r2SCAN predicts that RaAl(BO3)F2 (space group P-62c, hexagonal) has a mean electron effective mass of 0.42 electron masses.
r2SCAN gives LaPd2Ga2 (space group P4/nmm, tetragonal) a permittivity at 633 nm (ε1) of -9.2 and a permittivity at 633 nm (ε2) of 13.
r2SCAN gives Ti4TaRh5 (space group P4/mmm, tetragonal) a formation energy of -0.7 eV per atom.
r2SCAN gives Mg2TiRh4Ge (space group P4/mmm, tetragonal) an elastic constant (C11) of 287 GPa, an elastic constant (C12) of 115 GPa, an elastic constant (C13) of 141 GPa, an elastic constant (C33) of 252 GPa, an elastic constant (C44) of 82.2 GPa and an elastic constant (C66) of 91.8 GPa.
r2SCAN gives Ti4CN (space group P21/c) a mean interband ε2 from 800 to 2500 nm of 22.
r2SCAN predicts that VCo2Pt6 (space group Fmmm) has a net magnetic moment of 0.4 μB per atom.
r2SCAN+rVV10 predicts that C14H15N3O4 (space group P-1) has a volume of 9 Å³ per atom.
r2SCAN gives Zr2Ru (space group I4/mmm, tetragonal) a states at the Fermi level per eV per atom of its element (Zr 4d) of 0.81 and a states at the Fermi level per eV per atom of its element (Ru 4d) of 0.61.
r2SCAN+U+rVV10 shifted to the HSE06 gap predicts that TlSr2MnCl8 (space group P2/m, monoclinic) has a refractive index at long wavelengths of 1.84, an electronic permittivity of 3.37, a refractive index at 589 nm of 1.93, a birefringence at long wavelengths of 0.108, a birefringence at 589 nm of 0.312 and an onset of direct absorption at 1 per μm of 1.07 eV.
r2SCAN+rVV10 predicts that La3YSb4 (space group Cmmm, orthorhombic) has a nearest neighbours (Y–Sb) of 3.17 Å and a nearest neighbours (La–Sb) of 3.22 Å.
r2SCAN+rVV10 predicts that AgMn2InSe4 (space group I-42m, tetragonal) has a shear modulus of 13.0 GPa, a Young's modulus of 36.2 GPa, a Poisson ratio of 0.39, a density of 5.18 g/cm³, a hydrostatic bulk modulus of 54.1 GPa and a universal anisotropy index of 0.93.
r2SCAN predicts that NdTiGe (space group P4/nmm, tetragonal) has a volume of 23 Å³ per atom. In experiments on it, the volume is 22.06 Å³/atom (diffraction).
r2SCAN predicts that K3Ag3ZnF8 (space group R-3m, rhombohedral) has a field gradient Vzz (Zn) of 0.55 ×10²¹ V/m², a field gradient's asymmetry (Zn) of 0.00, a quadrupole coupling size (Zn) of 1.62 MHz and a highest NQR line (Zn) of 0.486 MHz.
r2SCAN gives K3CaHg2F9 (space group P-3m1) a formation energy of -2.6 eV per atom.
r2SCAN gives In8Sn2Bi (space group C2/m, monoclinic) an absorption of a small sphere in water (400 to 700 nm) of 5.9 μm²/μm³ and an absorption of a small sphere in water (700 to 1350 nm) of 1.3 μm²/μm³.
r2SCAN predicts that Hf4TaFe5 (space group P4/mmm) has a formation energy of -0.1 eV per atom.